First-principles data

According to vdW-DF-cx, HgCr2S4 in Fd-3m has a volume per atom of 19.0 Å^3/atom.
Experiment gives Bi2ZnB2O7 (Pba2) a volume of 12.13 Å³/atom (293 K, diffraction). At the GGA-PBEsol level, bismuth zinc oxyborate in Pba2 shows a volume per atom of 12.1 Å^3/atom.
As measured, NaFeO2 (Pna21) has a volume of 13.60 Å³/atom (diffraction). According to r²SCAN, beta-sodium ferrite has a volume per atom of 13.5 Å^3/atom.
In the lab, Cr (Im-3m) shows a volume of 11.99 Å³/atom (diffraction). According to MS2, chromium metal in Im-3m has a volume per atom of 12.1 Å^3/atom.
In experiments on Ni2NbSn (Fm-3m), the volume is 14.58 Å³/atom (diffraction). At the optB88-vdW level, Heusler Ni2NbSn shows a volume per atom of 14.8 Å^3/atom.
Experimentally, Nb5Ga3 (I4/mcm) has a volume of 16.78 Å³/atom (diffraction). According to MS2, Nb5Ga3 in I4/mcm has a volume per atom of 16.6 Å^3/atom.
According to HSE06+D3, NH4Cl in P-43m has a volume per atom of 9.2 Å^3/atom.
Experiment gives Pb (Fm-3m) a volume of 30.32 Å³/atom (diffraction). At the vdW-DF-cx level, face-centered cubic metallic lead shows a volume per atom of 30.2 Å^3/atom.
According to optB86b-vdW, RbC8 in Fddd has a volume per atom of 13.3 Å^3/atom.
When SrMgSnSe4 (Fdd2) is measured, the volume is 28.47 Å³/atom (293 K, diffraction). According to RPBE, SrMgSnSe4 in Fdd2 has a volume per atom of 31.5 Å^3/atom.
As measured, LaIr2 (Fd-3m) has a volume of 18.92 Å³/atom (diffraction). According to GGA-PBEsol, LaIr2 in Fd-3m has a volume per atom of 18.6 Å^3/atom.
As measured, MnTe2 (Pa-3) has a volume of 27.89 Å³/atom (diffraction). According to PBE+U, pyrite-type manganese ditelluride has a volume per atom of 29.4 Å^3/atom.
In experiments on Bi2Mo3O12 (P21/c), the volume is 13.99 Å³/atom (diffraction). At the vdW-DF-cx level, alpha-dibismuth trimolybdenum dodecaoxide shows a volume per atom of 13.9 Å^3/atom.
At the r2SCAN0 level, spinel ZnCr2Se4 shows a volume per atom of 20.8 Å^3/atom.
According to revPBE, Heusler Pd2TiIn has a volume per atom of 17.1 Å^3/atom.
In experiments on MgB2 (P6/mmm), the volume is 9.68 Å³/atom (diffraction). At the HSE level, hexagonal magnesium diboride shows a volume per atom of 9.5 Å^3/atom.
Experiment gives AgTe (Pnma) a volume of 25.74 Å³/atom (diffraction). According to r2SCAN0, empressite (AgTe) has a volume per atom of 26.8 Å^3/atom.
When V2O5 (Pmmn) is measured, the volume is 12.91 Å³/atom (diffraction). According to DFT-LDA, shcherbinaite (vanadium(V) oxide) has a volume per atom of 11.6 Å^3/atom.
In the lab, YbCd6 (I23) shows a volume of 22.76 Å³/atom (diffraction). At the revPBE+D3 level, YbCd6 in I23 shows a volume per atom of 21.8 Å^3/atom.
Experimentally, Pd(IO3)2 (Pbca) has a volume of 14.76 Å³/atom (293 K, diffraction). According to MS2, palladium iodate in Pbca has a volume per atom of 15.7 Å^3/atom.
As measured, Si3N4 (P63/m) has a volume of 10.40 Å³/atom (295 K, diffraction). According to revPBE+D3, γ-silicon nitride in Fd-3m has a volume per atom of 8.2 Å^3/atom.
According to revPBE, B3 beryllium selenide has a volume per atom of 17.7 Å^3/atom.
Experiment gives SnSe2 (P-3m1) a volume of 25.64 Å³/atom (diffraction). At the DFT-LDA level, 1T-SnSe2 in P-3m1 shows a volume per atom of 24.6 Å^3/atom.
In experiments on Gd3Ga5O12 (Ia-3d), the volume is 11.87 Å³/atom (diffraction). According to GGA-PBEsol, Gd3Ga5O12 in Ia-3d has a volume per atom of 11.8 Å^3/atom.